Calculated properties

r²SCAN+rVV10 predicts that TiWSTe₃ (Cm) has a volume of 25 Å^3/atom.
vdW-DF3-opt2 gives WC-type niobium(III) nitride a volume of 11 Å^3/atom. In experiments on NbN (P-6m2), the volume is 10.44 Å³/atom (diffraction).
MACE-MPA-0+D3(BJ) (machine-learned potential) predicts that Sr₂TeBr₂ (R-3m) ([0001] axis strained uniaxially by +1.5%) has a volume of 37 Å^3/atom.
MACE-MPA-0+D3(BJ) (machine-learned potential) predicts that Na₂Li₂Cl₃Br (P4/mmm) has a volume of 20 Å^3/atom.
r2SCAN predicts that MgCd₅Ir₄Ag₂ (I4/mmm) has a volume of 17 Å^3/atom.
GAM gives Ti₃NbPt₂ (P4/mmm) a volume of 16 Å^3/atom.
PBEsol gives Sc₃InBi₂O₄ (Amm2) a volume of 17 Å^3/atom.
MACE-MPA-0 (machine-learned potential) gives YSc₂InN₄ (I-4m2) ((001) biaxial strain, ε = -0.8%) a volume of 13 Å^3/atom.
MS1 predicts that Ni₄CuAgAl₆ (C2/m) has a volume of 13 Å^3/atom.
optB86b-vdW predicts that MgCd₂Hg₂Se₅ (I-4m2) has a volume of 29 Å^3/atom.
PET-OMat-S (machine-learned potential) gives Y₃PdMg₂ (P4/mmm) a volume of 25 Å^3/atom.
r2SCAN predicts that W2GaC (R3m) has a volume of 13 Å^3/atom.
PBEsol gives TiPdNiAu (I-4m2) a volume of 14 Å^3/atom.
LDA gives Zr₅VN₆ (P-3m1) (remark: not the ground state; doubtful) a volume of 11 Å^3/atom.
vdW-DF-C09 gives spinel cadmium gallium oxide a volume of 12 Å^3/atom.
Hartree-Fock predicts that CuZn₂GaTe₄ (I-42m) ((100) biaxial strain, ε = -0.8%) has a volume of 32 Å^3/atom.